| formula | symmetry | system | experiment | method | remark | result |
|---|---|---|---|---|---|---|
| CuO₄Sn₃ | P4mm | external pressure of 6 GPa | - | r²SCAN+rVV10 | - | relative volume change -10.69 % |
| LiWO3 | Pm-3m | - | - | r2SCAN meta-GGA | doubtful | electronic DOS in a window of about ±0.2 eV centered on the Fermi energy 0.193 states/eV per atom |
| 1T-GeS2 | P-3m1 | - | GeS2 (P21/c): formation enthalpy -125 kJ/mol (at 298 K, by fluorine bomb calorimetry) | PBE+D3(BJ) | - | E_f -0.35 eV/atom |
| Pb₃Sn | P4̄m2 | - | - | DFT (PBEsol) | doubtful | average vF 6.954 10⁵ m/s |